Calculated properties

K1 N2 P1 (space group Fd-3m)
functional: BLYP
calculated smallest direct gap: 2.547 eV

D019 Fe3Ga (space group P63/mmc), +1.6% biaxial strain in the (10-10) plane, other dimensions held
functional: PBEsol+DMFT
largest lasting moment of a d shell in the paramagnet: 1.654 μB
largest instantaneous moment of a d shell: 2.271 μB

Cr3 Sb8 W1 (space group P422), biaxial ε_∥ = -1.2%, (110) plane
functional: PET-OMat-S (machine-learned potential)
energy relative to the unstrained cell: 4.969 meV/atom
mean in-plane stress, positive in tension: -3.122 GPa

Br2 I1 La1 (space group R-3m)
functional: HSE06+D3(BJ)
formation energy: -2.17 eV/atom

Hf1 La2 Mg1 O6 (space group R-3)
functional: DFT (r2SCAN)
hole mass (harmonic mean over directions): 1.115 m_e

Ga7 In1 Sb8 (space group R3m)
functional: DFT-PBEsol
lowest optical phonon at the zone centre (negative if imaginary): 22.03 cm⁻¹
mean lattice thermal conductivity at 300 K: 13.31 W/(m K)
lattice thermal conductivity across the c axis at 300 K: 14.63 W/(m K)
lattice thermal conductivity along the c axis at 300 K: 10.66 W/(m K)
mean lattice thermal conductivity at 300 K with a single isotope of each element: 13.52 W/(m K)
experimental value: Ga0.875In0.125Sb (alloy, F-43m): thermal conductivity 0.08 W/(cm K), or 8 W/(m K) (polycrystal, 300 K)

body-centered cubic SF6, at 8 GPa
functional: PBEsol+D3(BJ)
volume: 10.6 Å³/atom
experimental value: SF6 (C2/m) at ambient pressure: volume 12.64 Å³/atom (diffraction)

In3Al3PSb5 (space group P3m1)
functional: hybrid DFT (HSE06)
calculated smallest direct gap: 0.213 eV

Mg2ZnS3 (space group P-3m1)
functional: HSE12s
calculated smallest direct gap: 3.396 eV

Nb2 O12 Sc5 (space group C2/m)
functional: hybrid DFT (HSE06)
volume: 11.5 Å³/atom

tetragonal copper nitroprusside (FeCuC5N6O), biaxial ε_∥ = -2.4%, (001) plane
functional: PBEsol+U
magnetic moment: 0.07 μB/atom

Te1 Ti3 (space group Pm-3n)
functional: SCAN
remark: doubtful: it includes the strain energy of another functional's geometry
formation energy: -0.40 eV/atom

As1 Br1 Zn2 (space group I-42d)
functional: DFT-PBEsol
bulk modulus: 43 GPa

Cu3 V2 Zn1 (space group P4/mmm)
functional: optB88-vdW
calculated band gap: 0.00 eV

Cl6 Li1 Rb1 Sn1 (space group P312), biaxial ε_∥ = +1.6%, (0001) plane
functional: DD-r2SCANH
calculated smallest direct gap: 6.758 eV

rock-salt ZnS
functional: DFT-PBEsol
volume: 15.8 Å³/atom
experimental value: ZnS (10-layer polytype, P63mc): volume 19.76 Å³/atom (diffraction)

Ga1 O4 Sc1 Zn1 (space group R3m), biaxial ε_∥ = +1.5%, (0001) plane
functional: rVV10
volume: 12.0 Å³/atom

Ga3 La1 Ni1 (space group I4mm)
functional: AM05
density of states within about 0.2 eV of the Fermi level: 0.496 states/eV per atom

C2 Mg1 (space group P42/mnm), biaxial ε_∥ = +1%, (001) plane
functional: hybrid DFT (HSE06)
calculated smallest direct gap: 4.060 eV

Ga2 S1 Se1 (space group R3m)
functional: PET-OMAD-S+D3(BJ) (machine-learned potential)
volume: 21.4 Å³/atom

La4 N2 O3 (space group C2/m)
functional: DFT (r2SCAN)
remark: without LO-TO splitting
highest zone-center phonon: 577 cm-1

MgTa2O6 (space group P42/mnm), +1.6% uniaxial strain along [110], other dimensions held
functional: rMS-RPBEl
energy relative to the unstrained cell: 3.076 meV/atom
uniaxial stress, positive in tension: 5.607 GPa

Co1 Ni1 Zr2 (space group P21/m), biaxial ε_∥ = +0.5%, (001) plane
functional: hybrid DFT (HSE06)
volume: 16.1 Å³/atom

Pt3 Ta1 (space group Pm-3m)
functional: WC
formation energy: -0.55 eV/atom